| Crystal | Symmetry | System | measured | Method | Remark | Result |
|---|---|---|---|---|---|---|
| HfZrO₄ | P2₁/m, no. 11 | -2% equibiaxial strain in (001) | - | GGA-PBE | - | electron effective mass 0.79 m_0 |
| TiIrBr₆ | C2, no. 5 | - | - | GGA-PBEsol | - | largest on-site spin moment 1.041 μ_B |
| BaSrTi₂O₆ | P4/mmm, no. 123 | - | - | GGA-PBE | - | electron effective mass 0.55 m_0 |
| Fe7Pd | Im-3m | - | - | GGA-PBE | doubtful: it includes the strain energy of another functional's geometry | formation energy 0.13 eV/atom |
| NbTe₄ | P4/mcc, no. 124 | - | volume = 28.88 Å³/atom (diffraction) | GGA-PBEsol | - | atomic volume 28.6 Å^3/atom |
| Zr₄CdAlC₂ | P6̄m2, no. 187 | +1.5% equibiaxial strain in (0001) | - | GGA-PBEsol | - | density of states within about 0.2 eV of the Fermi energy 0.609 states/eV per atom |
| Ni | I4/mmm, no. 139 | under 4 GPa pressure | - | DFT-LDA | - | volumetric strain -1.564 % |
| Cs₃MgBr₅ | I4/mcm, no. 140 | - | - | GGA-PBEsol | - | formation energy -1.85 eV/atom |
| Sc₂Ga₂AlN₅ | I4̄m2, no. 119 | - | - | PET-OMAD-S (machine-learned potential) | - | elastic stiffness constant C44 73.28 GPa |
| rutile SnO₂ | - | -3% strain applied along the [001] axis | - | GGA-PBEsol | - | uniaxial normal stress (compression negative) -9.705 GPa |
| CaGe₂ | I4/mmm, no. 139 | - | - | GGA-PBEsol | - | atomic volume 21.4 Å^3/atom |
| Zn₂GaIn₃O₈ | R3̄m, no. 166 | -1.2% equibiaxial strain in (0001) | - | r2SCAN meta-GGA | - | a-axis length 6.176 Å; c 15.26 Å; ρ 6.649 g/cc; mean nearest-neighbour distance 2.032 Å; shortest Zn–X distance (X in the first shell) 1.967 Å; longest center-to-vertex distance in the Zn coordination polyhedron 2.022 Å |